DFT results

When PbRb2GeCl6 (Pc, monoclinic) is calculated with DFT (r2SCAN), the atomic volume is 32.1 Å^3/atom.

Measurements on USi3 (Pm-3m) find a volume of 16.36 Å³/atom (diffraction). We ran DFT-PBE on uranium trisilicide (USi3) (Pm-3m, cubic) and found that its atomic volume is 16.3 Å^3/atom.

Experimentally, ScSb (Fm-3m) has a volume of 24.87 Å³/atom (diffraction). We ran DFT (r2SCAN) on scandium monoantimonide (ScSb) (P6_3/mmc, hexagonal) and found that its atomic volume is 25.8 Å^3/atom.

When TaTl3TeS3 (R3m, rhombohedral) is calculated with r2SCAN+rVV10, the atomic volume is 30.4 Å^3/atom.